Calculated properties

| compound | space group | system | theory | remark | result | measured |
|---|---|---|---|---|---|---|
| Hf5Ta2 | I4/mmm, tetragonal | - | HSE | - | lowest optical phonon frequency at Γ (imaginary shown as negative) 53.63 cm^-1 | - |
| ZnKP | P4/nmm, tetragonal | - | GGA-PBEsol | - | cell volume per atom 21.9 Å3/atom | ZnKP (P63/mmc): volume 24.48 Å³/atom (diffraction) |
| Cu4NbMg | F-43m, cubic | - | PET-MAD-S 1.6 (machine-learned potential) | - | ΔH_f 0.04 eV atom⁻¹ | - |
| Nb2TaN3 | Cm, monoclinic | - | PBEsol+DMFT | - | maximum dynamically screened moment of a d shell in the paramagnetic state 0.000 μB; maximum equal-time d-shell moment 1.568 μB; quasiparticle mass renormalisation 1.058 | - |
| ordered SnS1.75Se0.25 | Cm, monoclinic | - | rVV10 | without LO-TO splitting | ω_max(Γ) 324 cm^-1 | - |
| InYSe3 | R3m, rhombohedral | - | MACE-MPA-0+D3(BJ) (machine-learned potential) | - | bulk modulus B_0 36 GPa | - |
| Al3GaScAs5 | Imm2, orthorhombic | - | r²SCAN | - | cell volume per atom 23.9 Å3/atom | - |
| MoP2 | C2/m, monoclinic | biaxially strained by +1.5% in the (001) plane | r²SCAN | without LO-TO splitting | ω_max(Γ) 447 cm^-1 | - |